Computed values

In experiments on NaBO2 (R-3c), a = 11.94, c = 6.49 Å.
Q: What does MS2 give for NaBO2 (No. 167)?
A: The lattice constant a is 11.840 Å and the lattice parameter c is 6.361 Å.

When TiSi2 (Fddd) is measured, a = 4.8, b = 8.268, c = 8.552 Å (diffraction, on the paper's own axes).
Q: What does revTPSS give for C54 TiSi2 (No. 70)?
A: The lattice constant a is 4.755 Å, the length of lattice vector b is 8.151 Å and the lattice parameter c is 8.524 Å.